DFT results

compound  space group  system  functional  remark  result  measured
spinel CdCr2O4  Fd-3m  -  optB88-vdW  without LO-TO splitting  top zone-centre optical mode 657 1/cm  highest zone-centre phonon 647 cm⁻¹ (cubic spinel, single crystal, 290 K, Raman scattering)
CeRhAs  Pnma  -  r²SCAN  -  compression modulus 105 GPa  bulk modulus 70 GPa (250 K, synchrotron powder XRD in a diamond anvil cell to 2.5 GPa)
2MC-Sb₅O₇I  -  structure from r2SCAN with the rVV10 vdW correction  G0W0 and the Bethe-Salpeter equation, for the lowest exciton, which may be dark or indirect  -  calculated optical gap 3.91 eV  optical gap 3.3 eV (2MC, single crystal, 298 K, optical absorption edge)
alpha-WB  I4₁/amd  -  r2SCAN+D3  -  isotropic modulus of rigidity 229 GPa; Young's modulus (isotropic average) 569 GPa; aggregate Poisson's ratio 0.244; C11 614 GPa; C12 247 GPa; C13 244 GPa  WB (β, orthorhombic Bf CrB-type, Cmcm): Young's modulus 608 GPa
La3S4  I-43d  -  BLYP  -  a 8.939 Å  a = 8.73 Å
Li₂MoO₃(TeO₃)  P2₁/c  -  PBE+U  -  average volume per atom 12.7 Å^3/atom  volume 12.17 Å³/atom (293 K, diffraction)
cubic Y2O3  Ia-3  -  revPBE  -  longitudinal sound speed 6.60 km s⁻¹; transverse elastic wave velocity 3.55 km s⁻¹; θ_Debye 473 K  longitudinal speed of sound 6.88 km/s (at room temperature, by a pulse-echo method, on a polycrystal), transverse speed of sound 3.712 km/s (polycrystal, 99.7% dense, ultrasonic), Debye temperature 465 K (cubic, single crystal)
δ-AlO(OH)  Pmn2₁  -  vdW-DF-cx  -  isotropic modulus of rigidity 146 GPa; Young's modulus (isotropic average) 341 GPa; aggregate Poisson's ratio 0.170; C11 410 GPa; C12 71.7 GPa; C13 91.3 GPa  shear modulus 145.2 GPa (single crystal, Brillouin scattering)
K₃Cu₃Th₂S₇  Cmcm  -  r²SCAN  -  formation energy from the elements -1.53 eV/atom  -
V₅Si₃  I4/mcm  -  HSE06  -  a 9.302 Å; unit cell dimension c 4.670 Å  a = 9.428, c = 4.755 Å (tetragonal)
Nb₅Ge₃  I4/mcm  -  r2SCANh  -  net spin moment 0.00 μ_B/atom  -
CaV2O6  C2/m  -  PBE+D3  -  static dielectric constant ε_0 12.6  static permittivity 10.2 (powder, microwave dielectric measurement)